First-principles data

| compound | space group | system | lab value | theory | volume [Å³ per atom] |
|---|---|---|---|---|---|
| diamond cubic Si | Fd-3m | at 6 GPa | Si (Fd-3m) at ambient pressure: volume 20.02 Å³/atom (300 K, diffraction) | SCC-DFTB (tight binding) | 19 |
| ZrTa₃C₄ | No. 47 | - | - | r2SCAN meta-GGA | 12 |
| fluorite-type AuIn₂ | - | at 2 GPa | AuIn2 (Fm-3m) at ambient pressure: volume 22.91 Å³/atom (diffraction) | optB88-vdW | 24 |
| BAlN₂ | No. 166 | - | - | r2SCAN meta-GGA | 7 |
| Li₃As | No. 194 | uniaxially strained by +1% along [0001] | unstrained Li3As (P63/mmc): volume 16.27 Å³/atom (diffraction) | DFT (PBEsol) | 16 |
| wurtzite ZnO | P63mc | at 2 GPa | ZnO (P63mc) at ambient pressure: volume 11.90 Å³/atom (293 K, diffraction) | DFT-LDA | 11 |
| ScGaN2 | P3m1 | +1% biaxial strain in the (0001) plane | - | r2SCAN meta-GGA | 13 |
| hexagonal close-packed Ti | - | - | volume 17.64 Å³/atom (diffraction) | GFN1-xTB (tight binding) | 18 |
| GaAl2As2Sb | I-4m2 | - | - | r2SCAN meta-GGA | 25 |
| LaZn₅ | No. 191 | - | volume 18.36 Å³/atom (296 K, diffraction) | DFT (PBE) | 18 |
| TaTi₂C₃ | No. 164 | - | - | WC | 10 |
| TiHfCN | P4/mmm | - | - | DFT (PBEsol) | 11 |
| frankdicksonite (BaF₂) | - | - | volume 19.86 Å³/atom (diffraction) | rSCAN | 20 |
| NiAs-type SnCu | - | uniaxially strained by -2% along [0001] | unstrained SnCu (P63/mmc): volume 19.33 Å³/atom (diffraction) | PW91 | 19 |
| AgRu₃ | No. 139 | - | - | r2SCAN meta-GGA | 14 |
| fluorite-type PtGa₂ | No. 225 | - | volume 17.21 Å³/atom (diffraction) | DFT (PBE) | 18 |
| fluorite-type LaH₂ | No. 225 | at 10 GPa | LaH2 (Fm-3m) at ambient pressure: volume 15.09 Å³/atom (diffraction) | DFT (PBEsol) | 13 |
| TiZn₃ | No. 225 | - | TiZn3 (Pm-3m): volume 15.20 Å³/atom (diffraction) | DFT (PBEsol) | 14 |
| cubic SrF₂ | - | - | volume 15.54 Å³/atom (diffraction) | PBE+D3(BJ) | 17 |
| NbP | No. 187 | - | - | PET-OMAD-S (machine-learned potential) | 16 |
| cubic Na₃SbSe₄ | - | (001) in-plane biaxial strain of +1.5% | unstrained Na3SbSe4 (I-43m): volume 26.38 Å³/atom (diffraction) | r2SCAN meta-GGA | 27 |
| TaHf2N3 | P-6m2 | - | - | PET-MAD-S 1.6 (machine-learned potential) | 11 |
| hcp Cd | P63/mmc | +1.6% uniaxial strain along [0001] | unstrained Cd (P63/mmc): volume 21.59 Å³/atom (diffraction) | DFT (PBE) | 23 |
| ZrTaCN | No. 123 | - | - | PET-OMAD-S (machine-learned potential) | 11 |